Simulation summary

r²SCAN run on orthorhombic Sc2Ti3Ge4 (120) (No. 62) finished: surface energy σ = 1.7 J/m2
HSE run on rhombohedral BaSr7Al12O24Se2 (No. 160) finished: E_f = -3.1 eV/atom
the study of a defect (r2SCAN, against HSE06's band edges, with one trapped carrier's self-interaction removed) run on protoenstatite (magnesium metasilicate), Ca_Mg finished: defect formation energy (DFE) with EF at the center of the band gap, under defect-favoring growth conditions = 0.69 eV
HSE run on WO2Cl2 (Pmc21) finished: calculated bandgap = 3.3 eV; vs experimental value: WO2Cl2 (Cc): band gap 2.8 eV (UV-vis diffuse reflectance)
HSE run on tetragonal AgCd2InSe4 (No. 121) finished: cell volume per atom = 29 Å3/atom
r²SCAN run on monoclinic ZrTi5C3 (No. 12) finished: ρ_calc = 4.88 g/cc, energy above the convex hull of competing phases = 71 meV atom⁻¹, cohesive energy per atom = 6.45 eV/atom, DOS at the Fermi level = 0.60 per eV per atom
r²SCAN run on BaSr3Ag4 (Pm), neutral Sr vacancy finished: vacancy-induced change in total magnetic moment = 0.00 Bohr magnetons
r2SCANh run on HfTi7O16 (Imm2), no spin finished: cell volume per atom = 11 Å3/atom
HSE run on orthorhombic SnGeO4 (No. 65) finished: calculated bandgap = 2.9 eV
HSE run on monoclinic NaCr3O8 (No. 12) finished: calculated bandgap = 3.2 eV
r²SCAN run on cubic CsNbN2 (No. 227) finished: bulk modulus = 104 GPa
r²SCAN run on orthorhombic Zr2Cr4Si5 (No. 72), spin-restricted finished: ρ_calc = 5.91 g/cc, cohesive energy per atom = 4.87 eV/atom, DOS at the Fermi level = 0.594 per eV per atom
r²SCAN run on FeCo5Ga2 (P4/mmm) finished: bulk modulus = 189 GPa
r2SCAN+rVV10 run on MoAs2 (C2/m), no spin finished: cell volume per atom = 17 Å3/atom; vs experimental value: MoAs2 (C2): volume 16.77 Å³/atom (diffraction)
r²SCAN run on urusovite CuAlO(AsO4), neutral V_O, O-rich finished: formation energy E_f = 2.6 eV
HSE run on cubic Li7NbP4 (No. 215) finished: net magnetic moment μ = 0.0 Bohr magnetons per atom
r²SCAN run on tetragonal Ti4TaN4 (No. 87), F_i (remark: with one N atom pushed out of its site, with the framework broken) finished: binding energy Eb of one inserted F atom = 2.37 eV
r2SCAN+U run on LiFeGe2O6 (C2/c) finished: largest atomic magnetic moment = 3.98 Bohr magnetons, magnetic polarization J = 0.00 T, energetic preference for ferromagnetism over the lowest-lying alternative ordering = -10 meV per magnetic atom; vs experimental value: LiFeGe2O6 (P21/c): ordered moment 4.48 μB (for Fe, at 1.5 K, by neutron diffraction)
r²SCAN run on hexagonal SrAg2In3 (No. 191) finished: cell volume per atom = 25 Å3/atom
r²SCAN run on rhombohedral RbPd2Te3 (No. 166) finished: calculated min. direct gap = 0.42 eV
r²SCAN run on monoclinic Hf3Zr2Ni2 (No. 12) finished: surface energy of the most stable facet and termination = 1.87 J/m2
r²SCAN run on Ba2Ag2Te3 (R-3m) finished: net magnetic moment μ = 0.0 Bohr magnetons per atom
r²SCAN run on SrPdCd4 (Pmma), (212) surface finished: surface energy σ = 0.8 J/m2
r2SCAN, with faces that a learned potential relaxed and DFT didn't run on pyrochlore Dy2Zr2O7 finished: E_form of a 5 nm particle from MLFF-relaxed slabs not re-relaxed in DFT = -3.661 eV/atom
r2SCAN+rVV10 run on monoclinic Cu2MoBr6 (No. 12) finished: shear modulus G = 12 GPa, modulus of elasticity = 30 GPa
r²SCAN run on trigonal LiNiBi2 (No. 164) finished: net magnetic moment μ = 0.0 Bohr magnetons per atom
r²SCAN run on Be2AsN3 (Cmc21) (remark: no self-trapped carrier was found) finished: hole self-trapping energy = 0.00 eV
HSE run on ZnBeTe2 (P-4m2) finished: calculated min. direct gap = 2.82 eV, calculated SOC-corrected band gap = 2.26 eV
r²SCAN run on La2MgMoO6 (P-1) finished: ρ_calc = 6.52 g/cc, energy above the convex hull of competing phases = 32 meV atom⁻¹, cohesive energy per atom = 6.33 eV/atom
r²SCAN run on Na3Mg2SbS6 (C2/m) finished: cell volume per atom = 20 Å3/atom
HSE run on monoclinic Sr4FeO6 (No. 15) finished: calculated bandgap = 1.8 eV
r2SCAN+rVV10 run on half-Heusler YNiSb (100), spin-restricted (remark: may be polar) finished: surface energy σ = 1.5 J/m2